Calculated properties

| Compound | Symmetry | Case | Theory | Remark | Result | measured |
|---|---|---|---|---|---|---|
| trigonal IrRh2 | P-3m1 | - | SCAN | - | D(E) averaged from about 0.2 eV below to about 0.2 eV above EF 1.029 states/eV per atom; average vF 5.883 10⁵ m/s | - |
| hexagonal YPdP | P6_3/mmc | ε_biax = +3% in the (0001) plane, all other strains zero | GGA-PBEsol | doubtful: the average over energy may be far from the value at the Fermi level itself, and can even change the other way | D(E) averaged from about 0.2 eV below to about 0.2 eV above EF 0.362 states/eV per atom | - |
| CaZn2Al2 | P4/nmm | - | r2SCAN+SOC | doubtful | D(E) averaged from about 0.2 eV below to about 0.2 eV above EF 0.307 states/eV per atom | - |
| trigonal ZrPt2SSe5 | P3m1 | - | optB88-vdW | - | D(E) averaged from about 0.2 eV below to about 0.2 eV above EF 0.116 states/eV per atom | - |
| V2AlC MAX phase | P63/mmc | +4.5% uniaxial strain along [1-100] | optB88-vdW | - | D(E) averaged from about 0.2 eV below to about 0.2 eV above EF 0.635 states/eV per atom; elastic strain energy 20.24 meV/atom; tension-positive uniaxial stress 11.60 GPa | - |
| tetragonal LaAu2Zn2B | P4/mmm | at the lattice parameters of LaRh2Zn2B | HSE | - | D(E) averaged from about 0.2 eV below to about 0.2 eV above EF 0.437 states/eV per atom | - |
| CuZn2Ga | P63/mmc | - | SOGGA | - | D(E) averaged from about 0.2 eV below to about 0.2 eV above EF 0.281 states/eV per atom | - |
| orthorhombic CaB2C2 | Pnnm | - | AM05 | - | D(E) averaged from about 0.2 eV below to about 0.2 eV above EF 0.072 states/eV per atom | - |
| Mg4RhCu | I422 | +2.25% shear strain between [110] and [001] | r²SCAN | - | D(E) averaged from about 0.2 eV below to about 0.2 eV above EF 0.225 states/eV per atom; elastic strain energy 1.077 meV/atom; shear stress σs 0.850 GPa | - |
| orthorhombic OsOBr2 | Immm | at the lattice parameters of OsOCl2 | HSE06+D3(BJ) | - | D(E) averaged from about 0.2 eV below to about 0.2 eV above EF 0.179 states/eV per atom; average vF 9.907 10⁵ m/s | - |
| hexagonal MgScCu2 | P6_3/mmc | - | r²SCAN | - | D(E) averaged from about 0.2 eV below to about 0.2 eV above EF 0.693 states/eV per atom | - |
| tetragonal Mg2Si (dimagnesium silicide) | P4/nmm | - | DFT-LDA | - | D(E) averaged from about 0.2 eV below to about 0.2 eV above EF 0.282 states/eV per atom | - |
| cubic W3Rh | Pm-3n | - | HSE03+SOC | - | D(E) averaged from about 0.2 eV below to about 0.2 eV above EF 0.806 states/eV per atom | - |
| monoclinic Nb2TaMo | C2/m | at the lattice parameters of Nb2WMo | SG4 | - | D(E) averaged from about 0.2 eV below to about 0.2 eV above EF 1.103 states/eV per atom; average vF 5.480 10⁵ m/s | - |
| orthorhombic B3AlP3As | Amm2 | 4.5 GPa | WC | - | D(E) averaged from about 0.2 eV below to about 0.2 eV above EF 0.076 states/eV per atom | - |
| Zr3CuGa5 | P-62m | - | LAK | - | D(E) averaged from about 0.2 eV below to about 0.2 eV above EF 0.602 states/eV per atom | - |
| orthorhombic Zr2TiNb6 | Fmmm | 9 GPa | vdW-DF3-opt2 | - | D(E) averaged from about 0.2 eV below to about 0.2 eV above EF 1.578 states/eV per atom | - |
| orthorhombic Sn3PbSi2 | Imm2 | (100)-plane biaxial strain: +1.2% | GGA-PBEsol | - | D(E) averaged from about 0.2 eV below to about 0.2 eV above EF 0.115 states/eV per atom; elastic strain energy 2.341 meV/atom; average in-plane stress (σxx + σyy)/2 (tensile > 0) 0.990 GPa | - |
| tetragonal Ta2Pd | P4/nmm | 2 GPa | r2SCAN+rVV10+SOC | - | D(E) averaged from about 0.2 eV below to about 0.2 eV above EF 0.783 states/eV per atom | - |
| tetragonal YScGe | P4/nmm | - | HISS+SOC | - | D(E) averaged from about 0.2 eV below to about 0.2 eV above EF 0.414 states/eV per atom | - |
| trigonal Fe2Co | P-3m1 | - | HSE | - | D(E) averaged from about 0.2 eV below to about 0.2 eV above EF 0.277 states/eV per atom; spin polarization near the Fermi level -29.92 %; maximum local spin moment 3.161 Bohr magnetons | - |
| bcc molybdenum | - | (111)-plane biaxial strain: +1.6% | r²SCAN | - | D(E) averaged from about 0.2 eV below to about 0.2 eV above EF 0.573 states/eV per atom; average vF 8.251 10⁵ m/s; direction-averaged Drude plasma frequency 8.461 eV; intraband plasma frequency ωp (E ∥ ab) 8.454 eV; c-axis Drude plasma frequency 8.475 eV; directionally averaged resistivity–mean free path product 6.405 10⁻¹⁶ Ω m² | Mo (Im-3m): product of resistivity and mean free path = 7.7 10⁻¹⁶ Ω m² (film, 295 K, by Fuchs' model, Fuchs-Sondheimer fit of resistivity against thickness); unstrained Mo (Im-3m): plasma energy = 7.5 eV, plasma energy = 7.46 eV (by Drude fit to optical constants) |
| Ca2AuMg | P4/mmm | on the lattice of Ca2AuAg | GGA-PBEsol | - | D(E) averaged from about 0.2 eV below to about 0.2 eV above EF 0.759 states/eV per atom; average vF 4.839 10⁵ m/s; direction-averaged Drude plasma frequency 5.298 eV; intraband plasma frequency ωp (E ∥ ab) 5.292 eV; c-axis Drude plasma frequency 5.308 eV; directionally averaged resistivity–mean free path product 11.18 10⁻¹⁶ Ω m² | - |
| tetragonal YNi2B2C (yttrium nickel borocarbide) | I4/mmm | ε_biax = +2.4% in the (100) plane, all other strains zero | r²SCAN | - | D(E) averaged from about 0.2 eV below to about 0.2 eV above EF 0.533 states/eV per atom; direction-averaged Drude plasma frequency 4.603 eV; directionally averaged resistivity–mean free path product 10.03 10⁻¹⁶ Ω m²; elastic strain energy 15.53 meV/atom; average in-plane stress (σxx + σyy)/2 (tensile > 0) 9.182 GPa | unstrained YNi2B2C (I4/mmm): plasma energy = 4.25 eV (reflectance and EELS) |
| TaTe2 | P63/mmc | on the lattice of VTe2 | DFT-LDA | - | D(E) averaged from about 0.2 eV below to about 0.2 eV above EF 0.807 states/eV per atom | - |
| In4Se2S | R-3m | at 1.5 GPa | HSE06+D3(BJ) | - | D(E) averaged from about 0.2 eV below to about 0.2 eV above EF 0.353 states/eV per atom | - |
| Y6Al2C | Fm-3m | - | GGA-PBEsol | doubtful: the average over energy may be far from the value at the Fermi level itself, and can even change the other way | D(E) averaged from about 0.2 eV below to about 0.2 eV above EF 0.656 states/eV per atom | - |
| cubic Ca2AgSi | Fm-3m | - | MS-PBEl | - | D(E) averaged from about 0.2 eV below to about 0.2 eV above EF 0.409 states/eV per atom; average vF 5.571 10⁵ m/s | - |
| tetragonal ZrAuGe2 | P4/nmm | - | r2SCAN+D3(BJ)+SOC | - | D(E) averaged from about 0.2 eV below to about 0.2 eV above EF 0.411 states/eV per atom | - |
| MgLaAu2Zn2 | P-3m1 | - | DFT-LDA | - | D(E) averaged from about 0.2 eV below to about 0.2 eV above EF 0.571 states/eV per atom | - |
| orthorhombic Pt2IrAg | Pmmm | - | optB88-vdW | - | D(E) averaged from about 0.2 eV below to about 0.2 eV above EF 1.356 states/eV per atom; average vF 2.520 10⁵ m/s | - |
| tetragonal NbMoN | P4/nmm | (001)-plane biaxial strain: -1% | WC | - | D(E) averaged from about 0.2 eV below to about 0.2 eV above EF 0.288 states/eV per atom | - |